Computed values

A neutral Ga vacancy (next to 3 As and 1 P) in Ga3AlP3As (space group P3m1) (32-atom cell, from the pure elements) was studied in MACE-MPA-0 (machine-learned potential), where its E_f equals 2.73 eV.
ordered CdHf0.5Zr0.5O3 (space group R3) was studied in DFT (r2SCAN) (remark: doubtful: it includes the strain energy of another functional's geometry), where its ΔEf equals -2.69 eV/atom.
Ca3Au3PSb2 (space group P-6) was studied in DFT-PBEsol, where its DOS within ~0.4 eV of EF equals 0.140 states/eV per atom.
TaNbSe8I (space group I422) was studied in MACE-MPA-0 (machine-learned potential), where its formation energy referenced to the I422 phases of Ta2Se8I and Nb2Se8I equals -3.057 meV/atom.
Within PBE0@PBE, the α-PbO2-type GeO2(0 1 0) surface (10.8 Å thin film) is found to have a calculated band-gap energy of 3.64 eV. In experiments on bulk GeO2 (rutile, P42/mnm), the band gap is 4.68 eV (10 K, optical absorption).
the CsICl2(11-20) surface (space group R-3m) (15.0 Å thin film) was studied in DFT (LDA), where its mean nearest-neighbour distance equals 2.763 angstrom, its separation of the film's two opposite outermost atomic planes equals 12.24 angstrom and its minimum distance between any two atoms equals 2.527 angstrom.
Within DFT-PBE, a Ge substitutional on As in Ga3AsSb2 (space group P3m1) (site fraction 1/4) is found to have a substitution energy of 0.71 eV.
Al5InP6 (space group Cm) was studied in DFT-PBEsol, where its harmonic average of the effective mass of holes over crystal directions equals 0.320 m₀.
Within PET-OMat-S (machine-learned potential), a neutral Zn vacancy in CdZnS2 (space group P3m1) (36-atom cell, from the pure elements) is found to have an E_f of 3.77 eV.
Within DFT (r2SCAN), CsCl-type CaTl is found to have a cell length a of 3.858 angstrom. Measurements on it find a = 3.851 Å (CsCl type).
Within DFT-PBE, As substituting for Si (site 2 of 2) in Ge3Si (space group P3m1) (1 in 8) (remark: doubtful: it includes the strain energy of another functional's geometry) is found to have a substitution energy of 0.27 eV.
The (010) surface of InGaN2 (space group Pmc21) (17.7 Å film) was studied in HSE06@PBE, where its calculated band-gap energy equals 1.28 eV. As measured, In0.5Ga0.5N (alloy, wurtzite, P63mc) has a band gap of 1.75 eV (film, 295 K, optical absorption).
Within DFT-PBE, the CsLaNF(11-20) surface (space group R3m) (5.8 Å thin film) is found to have a calculated min. direct gap of 0.642 eV.
The (010) surface of CoPtNi (space group Imm2) (5.4 Å film) was studied in PET-OMat-S (machine-learned potential), where its γ_surf equals 2.27 J/m^2.
Within PET-OMat-S (machine-learned potential), a neutral Ga vacancy (next to 6 O) in Ga3NO3 (space group R-3m) (vs. pure elements, 28 atoms/cell) is found to have an E_f of 7.08 eV.
Al3Sn (space group I4/mmm) was studied in DFT (r2SCAN) (remark: doubtful: it includes the strain energy of another functional's geometry), where its ΔEf equals 0.23 eV/atom.
Neutral interstitial O in Fe4Co (space group I4/m) (25-site supercell) was studied in DFT-PBE, where its maximum host-atom displacement equals 0.359 angstrom.
Within DFT (r2SCAN), the (100) surface of tetragonal Fe2As (space group P4/nmm) (3.7 Å film) is found to have a magnetic moment per atom of 1.96 μB per atom.
Within DFT-PBEsol, a Ge substitutional on Sb (site 2 of 4) in In2Ga3AlSb6 (space group Pmm2) (site fraction 1/12) is found to have a cell length a of 4.384 angstrom, a lattice parameter b of 13.10 angstrom, a lattice constant c of 6.274 angstrom, a mean distance between the dopant and its 4 nearest neighbours of 2.509 angstrom and a volume change per atom of -2.186 %.
A neutral S self-interstitial in Pt3S2Se4 (space group C2/m) (27-site supercell) was studied in optB88-vdW, where its DOS within ~0.4 eV of EF equals 0.260 states/eV per atom.
BaCO3 (space group Pnma) was studied in HSE06@PBE, where its calculated min. direct gap equals 6.384 eV.
A freestanding sheet of Ta3MoS8 was studied in revPBE, where its work function Φ equals 5.85 eV.
Within PBE+D3(BJ), the zinc-blende BP(1 1 0) surface (space group F-43m) (9.6 Å thin film) is found to have a valence band maximum below the vacuum level of 5.64 eV.
A freestanding sheet of SnO was studied in DFT-PBE, where its cell length a equals 3.849 angstrom, its mean nearest-neighbour distance equals 2.257 angstrom, its thickness excluding van der Waals radii equals 2.360 angstrom and its average distance from Sn to its 4 nearest neighbors equals 2.257 angstrom.
the Ti2CO(11-20) surface (space group R-3m) (7.5 Å thin film) was studied in DFT-PBEsol, where its DOS within ~0.2 eV of EF equals 0.472 states/eV per atom.
the Al3P2As(1 0 0) surface (space group I-4m2) (3.9 Å thin film) was studied in DFT-PBE, where its γ_surf equals 0.66 J/m^2.
Within DFT-PBEsol, a neutral Cl self-interstitial in rock-salt RbCl (Rb-rich case, periodic cell with 32 atoms) (remark: doubtful) is found to have an E_f of 5.48 eV.
BaAg2SnS4 (space group I222) was studied in GLLB-SC, where its calculated band-gap energy equals 1.39 eV. Measurements on it find a band gap of 1.88 eV (orthorhombic, single crystal).
A freestanding sheet of ordered MoS0.5Se1.5 (space group C2/m) (2-layer-thick film) was studied in SevenNet-0+D3(BJ) (machine-learned potential), where its cleaving energy equals 0.54 J/m^2.
A sheet of Ti2WSSe5 was studied in DFT-PBEsol (remark: doubtful: it includes the strain energy of another functional's geometry), where its ΔEf equals -0.85 eV/atom.
Hf2TiWSi8 (space group C222) was studied in DFT-PBE, where its DOS within ~0.4 eV of EF equals 0.311 states/eV per atom.
Within DFT-PBE, the AgSe(1 1 0) surface (space group F-43m) (14.8 Å thin film) is found to have a mean nearest-neighbour distance of 2.546 angstrom, a separation of the film's two opposite outermost atomic planes of 13.02 angstrom and a minimum distance between any two atoms of 2.523 angstrom.